DFT (PBE) run on ordered CsCl0.5Br0.5 (space group P4mm, #99), biaxial ε∥ = -1%, (001) plane finished: V/N = 39.0 Å³/atom
MACE-MPA-0+D3(BJ) (machine-learned potential) run on ordered HfS1.5Se0.5 (space group P3m1, #156) finished: V/N = 22.3 Å³/atom
GFN1-xTB (tight binding) run on ordered Sn0.125Si0.875 (space group R3, #146), -4.5% equibiaxial strain in (11-20), other strain components zero finished: E(ε) − E(0) = 57.00 meV per atom, average of the two in-plane principal stresses (tension taken as positive) = -10.60 GPa
PBE+D3(BJ) run on GaKSSe (space group P3m1, #156) finished: mean density of states in a window of roughly ±0.2 eV centred on EF = 0.716 states/eV per atom
DFT (PBEsol) run on TiWV2O8 (space group Pm, #6) finished: calculated density = 6.187 g/cc, average nearest-neighbor distance = 1.909 angstrom, unit-cell parameter a = 4.635 angstrom, lattice constant b = 2.878 angstrom, unit cell dimension c = 9.287 angstrom, β (conventional cell) = 90.95 degrees
AM05 run on B2 NiTi (space group Pm-3m) finished: mean density of states in a window of roughly ±0.2 eV centred on EF = 1.370 states/eV per atom, mean carrier speed at the Fermi energy = 3.472 10⁵ m/s
DFT (PBE) run on Ti2CaBaO6 (space group Cmcm, #63) finished: E_form = -3.10 eV atom⁻¹
PET-OMAD-S (machine-learned potential) run on Al3B3N4P2 (space group Cm, #8) finished: V/N = 12.4 Å³/atom
rev-vdW-DF2 run on Pb2AsF (space group Pmmn, #59) finished: V/N = 25.3 Å³/atom
DFT (PBE) run on Al2YBSb4 (space group P3m1, #156), using the ScAl2BSb4 cell parameters (remark: doubtful) finished: mean density of states in a window of roughly ±0.2 eV centred on EF = 0.059 states/eV per atom
DFT (PBE) run on ordered HfTe1.5S1.5, 2D slab (remark: doubtful) finished: electron work function = 4.85 eV
DFT-LDA run on open-framework Si (Si24) (space group Cmcm) finished: V/N = 21.2 Å³/atom; vs experimental value: Si (Fd-3m): volume = 20.02 Å³/atom (298 K, diffraction)
DFT (PBEsol) run on ordered Zr0.2Ti0.8N (space group I4/m, #87) finished: mean density of states in a window of roughly ±0.2 eV centred on EF = 0.407 states/eV per atom
vdW-DF-C09 run on Ti2LaKO6 (space group Amm2, #38), biaxial ε∥ = +1%, (001) plane finished: V/N = 12.0 Å³/atom
DFT-LDA run on SnZnO2 (space group P4mm, #99), using the CdSnO2 cell parameters finished: calculated bandgap = 1.41 eV
MACE-MPA-0 (machine-learned potential) run on GaScO3 (space group R32, #155) finished: C44 = 68.33 GPa, VRH Poisson's ratio = 0.311, isotropic aggregate VP = 7.536 km s⁻¹, aggregate shear-wave velocity VS = 3.943 km s⁻¹, elastic Debye temperature θD = 590.6 K